Computed values

Formula, Space group, Case, Functional, Remark, Result, observed
AsBeLi, "P4/nmm, #129", -, PBE, -, enthalpy of formation -0.49 eV per atom, -
Ag3Br2Cl2Li, "P4mm, #99", "under uniaxial strain of +2% in the [100] direction, other dimensions fixed", PET-OMAD-S (machine-learned potential), -, elastic strain energy 1.564 meV per atom; uniaxial stress (tension positive) 1.150 GPa, -
C3Ta2W, "P-3m1, #164", -, r²SCAN, -, density 14.78 g/cc; ⟨dNN⟩ 2.212 Å; lattice constant a 3.137 Å; cell length c 7.672 Å; average W-site bond length (6 nearest neighbors) 2.199 Å, -
CN4Ti5, "C2/m, #12", shear strain of +2.25% between the [001] and [010] directions, WC, -, DOS within ~0.2 eV of EF 0.357 states/eV per atom, -
HfIr2O8W, "Pmmm, #47", -, MACE-MPA-0 (machine-learned potential), -, lowest zone-center optical phonon frequency (negative if imaginary) 55.88 1/cm, -
MnS4Sr2, "I4/mmm, #139", -, PW91, -, total magnetic moment per atom 0.46 μB per atom, -
CHgSeSi, -, "atomically thin sheet, biaxial strain ε∥ = +1.5%", PBE, doubtful, vacuum work function 4.16 eV, -
AlGaIn6S8, "Amm2, #38", "(010) in-plane biaxial strain of +2.4%, no out-of-plane cell relaxation", PBE, -, elastic strain energy 4.999 meV per atom; mean in-plane normal stress in the tension-positive convention 1.223 GPa, -
S6WZn3, "Fm-3m, #225", -, PET-OMat-S (machine-learned potential), -, lowest zone-center optical phonon frequency (negative if imaginary) -203.2 1/cm, -
MoO6W, "Pm, #6", +2% isotropic strain within the (001) plane, PBE0@PBE, -, calculated bandgap energy 3.96 eV, -
MnO3Sr, "Pm-3m, #221", external pressure of 4.5 GPa, rVV10, -, C44 120.2 GPa; largest atomic spin magnetic moment 2.305 Bohr magnetons; Poisson's ratio νH in the Hill approximation 0.247; aggregate compressional wave velocity VP 7.829 km s⁻¹; aggregate shear-wave velocity VS 4.540 km s⁻¹; Debye characteristic temperature from elastic data 672.4 K, "MnO3Sr (Pm-3m) at ambient pressure: ordered moment 2.6 μB (for Mn, 77 K, neutron diffraction)"
MnO, R-3m, -1% biaxial strain in the (0001) plane, WC, -, largest atomic spin magnetic moment 4.347 Bohr magnetons, "unstrained MnO (NaCl type, rhombohedrally distorted, R-3m): ordered moment 4.7 μB (for Mn)"
SSeSn2, -, "atomically thin sheet, +1.2% uniaxial strain along the shortest lattice vector", PET-OMAD-S (machine-learned potential), -, lowest zone-center optical phonon frequency (negative if imaginary) -65.83 1/cm, -
Ag2TaTi, "P4/mmm, #123", -, PBEsol, -, total magnetic moment per atom 0.00 μB per atom, -
h-BN, "P63/mmc, #194", +1.5% isotropic strain within the (0001) plane, SCAN, -, me* 0.53 mₑ, -
GaInO4Zn, "R3m, #160", -, PBEsol, -, me* 0.19 mₑ, GaInO4Zn (amorphous): electron mass 0.34 m_e
CoHf2PtSi4, "Pm, #6", +1.5% isotropic strain within the (001) plane, LDA, -, DOS within ~0.2 eV of EF 0.420 states/eV per atom; elastic strain energy 4.280 meV per atom; mean in-plane normal stress in the tension-positive convention 2.982 GPa, -
orthorhombic perovskite BaO3Ti, -, -, PBEsol, -, atomic volume 12.7 Å³/atom, volume 12.87 Å³/atom (diffraction)
wurtzite InN, P63mc, at 3 GPa, GFN1-xTB (tight binding), -, atomic volume 16.8 Å³/atom, InN (P63mc) at ambient pressure: volume 15.39 Å³/atom (diffraction)
Mo2STe3, "P-3m1, #164", -, HSEsol, doubtful: the smearing may have much effect on the result, calculated smallest direct gap 0.190 eV, -
Al2AsSb, "P3m1, #156", -2% isotropic strain within the (0001) plane, WC, -, elastic strain energy 9.041 meV per atom; mean in-plane normal stress in the tension-positive convention -2.857 GPa, -
Pb3STe2, P-3m1, -, PBE, -, C33 62.21 GPa; C44 38.46 GPa; Poisson's ratio νH in the Hill approximation 0.255; aggregate compressional wave velocity VP 3.123 km s⁻¹; aggregate shear-wave velocity VS 1.791 km s⁻¹; Debye characteristic temperature from elastic data 185.8 K, -
S3SeSnZr, "P3m1, #156", external pressure of 6 GPa, GW (G0W0 from PBE), -, calculated bandgap energy 0.70 eV, -
GeO6Si2, "C2, #5", uniaxial [001] strain of -1.6%, rigid-ion Morse (force field), -, elastic strain energy 0.851 meV per atom; uniaxial stress (tension positive) -1.220 GPa, -